## Si(001) slab, 5.4 Å layer with hydrogen surface passivation
DFT-PBE results
valence band maximum below the vacuum level: 5.39 eV

## ZnTe(110) slab, film 8.6 angstroms in thickness
SCAN results
valence band maximum below the vacuum level: 5.35 eV
lab value: ionisation energy 5.76 eV ((110) face)

## Sr4As2O (space group I4/mmm), (100) surface, 12.2 Å film
DFT-r2SCAN results
valence band maximum below the vacuum level: 2.67 eV

## CdTe(110) slab, film 9.2 angstroms in thickness
revPBE results
valence band maximum below the vacuum level: 5.18 eV
lab value: ionisation energy 5.78 eV ((110) face, photothreshold)